Formula, Symmetry, Case, measured, Functional, Remark, Result
τ-MnAl, P4/mmm, -0.8% biaxial strain in the (110) plane, -, SevenNet-l3i5 (machine-learned potential), without LO-TO splitting, top zone-centre optical mode 320 cm-1
Hf1 Ti3 Zn4, I4/mmm, -, -, r2SCAN, -, theoretical band gap 0.0 eV
C5 Si2 Ta2 Ti1, P3m1, -, -, r2SCAN, without LO-TO splitting, top zone-centre optical mode 777 cm-1
Nb1 Si6 V2, C222, -, -, rev-vdW-DF2, -, DOS near EF (about ±0.2 eV) 0.494 states/eV per atom
As3 Ga4 Sb1, R3m, -, "GaAs0.75Sb0.25 (alloy, F-43m): band gap = 1.08 eV (film, 300 K, photoemission)", MS-B86bl, -, theoretical band gap 0.0 eV
Cd1 Mg5 O6, P4/mmm, in the Mg₅ZnO₆ lattice, -, WC, -, theoretical min. direct gap 3.550 eV
Cd1 La3 O1, Pm3̄m, uniaxial strain ε = -1% along [110], -, r2SCAN+D3(BJ), -, strain energy per atom 0.818 meV atom⁻¹; applied uniaxial stress (σ > 0 for tension) -0.995 GPa
Ni2 Pd1 Sn4, R3̄m, at a pressure of 16 GPa, -, MACE-MPA-0 (machine-learned potential), -, lowest zone-centre optic mode frequency (negative when imaginary) 94.18 cm-1
SrMg2Sn2, I4/mmm, -, -, PET-MAD-S 1.6 (machine-learned potential), without LO-TO splitting, top zone-centre optical mode 301 cm-1
Hf1 N3 Sc2, I4/mmm, -, -, r2SCAN, -, volume 11 Å^3/atom
BeZnGe2As4, I-42m, -, -, LDA, doubtful: it includes the strain energy of another functional's geometry, enthalpy of formation -0.1 eV atom⁻¹
Cd4 Ge3 Si1 Sr4, I4mm, in the Ca₄Cd₄SiGe₃ lattice, -, PBEsol, -, DOS near EF (about ±0.4 eV) 0.268 states/eV per atom
Si5C, P3m1, -1.6% biaxial strain in the (0001) plane, -, r2SCAN, -, length of lattice vector a 3.540 Å; unit-cell edge length c 9.039 Å; mass per unit volume 2.580 g/cm3; average nearest-neighbor distance 2.117 Å; shortest Si–neighbor distance in the first coordination shell 1.914 Å; longest Si bond length in the first coordination shell 2.342 Å
Pb5 Se4 Te1, R3̄m, at a pressure of 6 GPa, -, r2SCAN, without LO-TO splitting, top zone-centre optical mode 166 cm-1
GaAl3N4, P-43m, -, "Al0.75Ga0.25N (alloy, wurtzite, P63mc): band gap = 5.25 eV (film, 300 K, deep-UV photoluminescence)", WC, -, theoretical band gap 3.4 eV
Cu1 Hf1 Ni1 Rh1, Pmmm, (001) in-plane biaxial strain of -0.8%, -, PBEsol, without LO-TO splitting, top zone-centre optical mode 243 cm-1
Al2 Mg2 Se1 Te4, P3̄m1, uniaxial strain ε = +0.5% along [11̄00], -, ωB97X, -, theoretical min. direct gap 6.086 eV
Mo2Ru3Ag2Rh, Amm2, -, -, PBEsol, without LO-TO splitting, top zone-centre optical mode 251 cm-1
Ba4 Bi1 O1 Sb1, I4mm, -, -, SevenNet-0 (machine-learned potential), -, GH 12.04 GPa; Young's modulus (Voigt–Reuss–Hill average) 31.98 GPa; single-crystal elastic constant C11 45.38 GPa; single-crystal elastic constant C12 21.85 GPa; single-crystal elastic constant C13 23.80 GPa; single-crystal elastic constant C33 48.84 GPa
AcLuTe3, Cmcm, -, -, MACE-MPA-0 (machine-learned potential), -, lowest zone-centre optic mode frequency (negative when imaginary) 38.11 cm-1
cadmium metastannate (CdSnO₃), R3c, -, CdSnO3 (Pnma): optical gap = 3.0 eV (at an unstated temperature), WC, -, theoretical min. direct gap 0.452 eV
In2 O8 Sb1 W1, Cmmm, -, -, HSE06, without LO-TO splitting, top zone-centre optical mode 822 cm-1
Au4 La2 Nb3 Ta1, C222, -, -, r2SCAN, -, volume 22 Å^3/atom
TiNbCoSi2, I-4m2, at 7.5 GPa, -, PBEsol, -, lowest zone-centre optic mode frequency (negative when imaginary) 67.10 cm-1